Calculated properties

vdW-DF3-opt2 predicts that Ge4RuP4 (P1, No. 1) (+1.5% biaxial strain in the (001) plane) has a volume of 18.6 Å³ per atom.
r2SCAN meta-GGA gives NaAgCdGeSe4 (I-4) (+1% uniaxial strain along [100]) a volume of 27.5 Å³ per atom.
DFT (PBEsol) gives Be2SSe (I-42d, No. 122) (+0.8% uniaxial strain along [100]) a volume of 15.5 Å³ per atom.
PET-MAD-S 1.6 (machine-learned potential) predicts that SnHfZr (P4/nmm, No. 129) has a volume of 22.8 Å³ per atom.
DFT (PBEsol) predicts that Zn3IrAu2 (P4/mmm) has a volume of 14.7 Å³ per atom.
Stillinger-Weber (force field) gives Zn4CdSSe4 (R3m, No. 160) a volume of 23.1 Å³ per atom.
WC gives SnSi2Ge3 (I-4m2) (-1% uniaxial strain along [001]) a volume of 23.5 Å³ per atom.
DFT (PBEsol) predicts that MgHfIrAl (F-43m) has a volume of 16.1 Å³ per atom.
DFT (PBEsol) predicts that ScInCu2O4 (C2/m, No. 12) has a volume of 13.2 Å³ per atom.
SevenNet-0 (machine-learned potential) gives Mo2NbCN2 (Amm2, No. 38) a volume of 10.7 Å³ per atom.
BEEF-vdW gives LuSr2PO6 (Fm-3m, No. 225) (started as Fm-3m) a volume of 12.1 Å³ per atom.
Measurements on unstrained AgAlO2 (P63/mmc) find a volume of 11.09 Å³/atom (diffraction). LAK gives delafossite silver aluminate (R-3m, No. 166) (-0.5% biaxial strain in the (0001) plane) a volume of 11.3 Å³ per atom.